Li₂BaSrSb₂ (P3̄m1, no. 164), (112̄0) slab, 7.2 Å thin film
functional: HISS
electron affinity χ: 2.52 eV

Mo₂S₃Se (P6̄m2, no. 187)
functional: HSE06+D3(BJ)
theoretical largest gap near EF: 1.237 eV
theoretical highest occupied to lowest unoccupied eigenvalue gap: 1.237 eV
expt.: Mo2S3Se (alloy, P63/mmc): optical gap 1.79 eV (1 layer, photoluminescence)

Pb₂GeBr₆ (P3̄1m, no. 162)
functional: r2SCAN+rVV10
elastic stiffness c33: 19.99 GPa
elastic stiffness c44: 5.69 GPa
Poisson's ratio from the Hill-averaged bulk and shear moduli: 0.308

MnRh₅Cu₂ (I4/mmm, no. 139)
functional: r²SCAN
magnetic moment per atom: 0.33 μB per atom

MgAg₂In (Fm3̄m, no. 225), Au_{Ag}, 1/16 substitution
functional: r2SCAN+D3(BJ)
remark: doubtful
electronic DOS in a window of about ±0.4 eV centered on the Fermi energy: 0.226 states/eV per atom

strontium orthostannate (Sr₂SnO₄) (Fddd, no. 70)
functional: rigid-ion Morse (force field)
GH: 13.81 GPa
VRH Young's modulus: 38.27 GPa
Poisson's ratio from the Hill-averaged bulk and shear moduli: 0.385
longitudinal wave speed cL in a polycrystal: 4.000 km s⁻¹
transverse wave speed cT in a polycrystalline solid: 1.728 km s⁻¹
Debye characteristic temperature from elastic data: 220.3 K

Ta₂NbRu (Fm3̄m, no. 225), neutral V_{Ru}, 32 atoms per supercell
functional: r²SCAN
electronic DOS in a window of about ±0.4 eV centered on the Fermi energy: 0.772 states/eV per atom

Y₃GeC (Cmcm, no. 63), (1 0 0) slab, 5.5 Å thin film
functional: PBEsol
remark: doubtful: the cells may differ in a second way, such as a distortion that only some of them made, so their differences needn't come from the stated change
workfunction: 2.67 eV

In₂GaTe₂Se (C2, no. 5), Cl_{Se}, 1/5 substitution
functional: BEEF-vdW
substitutional energy: -0.86 eV

NbW₄Si₁₀ (I4/mmm, no. 139), As_{Si} (site 3 of 5), dopant: As, 10%
functional: BEEF-vdW
electronic DOS in a window of about ±0.4 eV centered on the Fermi energy: 0.241 states/eV per atom

Sc₄N₂Se₃ (C2/m, no. 12)
functional: PET-OMAD-S (machine-learned potential)
lowest q = 0 optical phonon frequency ν_opt (minus sign if imaginary): 87.49 1/cm

Pt₂Se₃Te (P2/m, no. 10), two-dimensional crystal, layer number N = 1
functional: r²SCAN
valence band maximum below the vacuum level: 5.45 eV

Mn2Ga3 (P4/m), Sn substituting for Ga (next to 8 Ga and 4 Mn), 1 in 18
functional: r2SCAN+rVV10
substitutional energy: 1.21 eV

CaP₄ (P2₁/c, no. 14)
functional: PET-OMAD-S+D3(BJ) (machine-learned potential)
lowest q = 0 optical phonon frequency ν_opt (minus sign if imaginary): 69.49 1/cm

alpha-PbO2-type germanium dioxide (Pbcn, no. 60), Se_{O}, 1/16 substitution
functional: PBEsol
theoretical largest gap near EF: 0.463 eV
theoretical highest occupied to lowest unoccupied eigenvalue gap: 0.463 eV
expt.: undoped GeO2 (rutile, P42/mnm): band gap 4.68 eV (10 K, optical absorption)

BeZnS2 (Cm)
functional: PET-OMat-S (machine-learned potential)
bulk modulus: 79 GPa